{"formula": "Nb3MoS2Se6", "sg": "P3m1", "xc": "rSCAN", "remark": "doubtful: it includes the strain energy of another functional's geometry", "E_f [eV per atom]": -0.97}
{"formula": "ScAlGa₂N₄", "sg": "R3m", "xc": "PET-MAD-S 1.6 (machine-learned potential)", "volume [Å3/atom]": 9.6}
{"formula": "SnPt₃S₂Se₆", "case": "ultrathin sheet, uniaxial Δa/a_0 = +0.8%, with a the shortest lattice vector", "xc": "RPBE", "electron affinity (EA) [eV]": 4.34}
{"formula": "Ga₆P₄AsSb", "sg": "Cm", "case": "cell parameters taken from In₆P₄AsSb", "xc": "DFT-PBE", "mean NN distance [Å]": 2.584, "average nearest-neighbor distance at the 4-coordinate Ga site [Å]": 2.647}
{"formula": "delafossite CuRhO₂", "sg": "R3̄m", "case": "-0.8% [11̄00] uniaxial strain", "xc": "DFT-r2SCAN", "remark": "doubtful", "electron effective mass [m₀]": 0.55}
{"formula": "LaTaO₄", "sg": "P4̄m2", "xc": "optB88-vdW", "volume [Å3/atom]": 12.7, "lab value": "LaTaO4 (Cmc21): volume = 13.61 Å³/atom (diffraction)"}
{"formula": "AgLaNCl", "sg": "R3m", "xc": "DFT (LDA)", "theoretical energy band gap [eV]": 1.41}
{"formula": "CdHgSSe", "sg": "R3m", "xc": "DFT-HSE06", "theoretical direct gap E_g,dir [eV]": 0.782}
{"formula": "AuAgSn₃", "sg": "C2", "case": "under +2.4% shear between [001] and [010]", "xc": "DFT-PBE", "DOS near E_F (about ±0.2 eV) [states/eV per atom]": 0.373}
{"formula": "La2Lu2N3F3", "sg": "Pm", "case": "+2% biaxial strain in the (001) plane", "xc": "mBJ", "electron effective mass [m₀]": 1.56}
{"formula": "GeSb2Se4", "case": "sheet, +0.75% biaxial strain in its plane", "xc": "DFT (LDA)", "remark": "doubtful", "work function Φ [eV]": 4.91}
{"formula": "VSi", "sg": "Amm2", "xc": "DFT-PBEsol", "remark": "doubtful: it includes the strain energy of another functional's geometry", "E_f [eV per atom]": -0.42}